- ScAl3N4 (space group Amm2): GGA-PBEsol volume 11.4 Å³/atom
- LaCoO3 (space group R-3c): vdW-DF volume 11.8 Å³/atom; vs observed: LaCoO3 (Pm-3m): volume = 11.15 Å³/atom (diffraction)
- 3R-MoSSe: GFN1-xTB (tight binding) (remark: doubtful: it relaxed to a cell whose proportions differ from the given one's by over 8%) volume 18.8 Å³/atom
- Ag2ZrF6 (space group P-31m): HSE volume 16.4 Å³/atom
- Zr2Sn2PtS10 (space group P-3m1), at 1 GPa: rVV10 volume 21.9 Å³/atom
- LuMn2Ge2 (space group Fmmm): r²SCAN (remark: doubtful) volume 17.5 Å³/atom
- Ga3AlPAs3 (space group R3m): MACE-MPA-0 (machine-learned potential) volume 22.9 Å³/atom
- CdZn5O6 (space group P31m): DFT-LDA volume 12.1 Å³/atom
- ordered In0.8Ga0.2N (space group C2/m): GGA-PBEsol volume 12.0 Å³/atom
- ScTiPd4Al2 (space group P4/mmm): r²SCAN+rVV10 volume 15.3 Å³/atom
- CaP2O6 (space group C2/m): PET-MAD-S 1.6 (machine-learned potential) volume 13.4 Å³/atom; vs observed: CaP2O6 (Cc): volume = 12.78 Å³/atom (273 K, diffraction)
- GaBNAs (space group Pmc21): r²SCAN volume 12.7 Å³/atom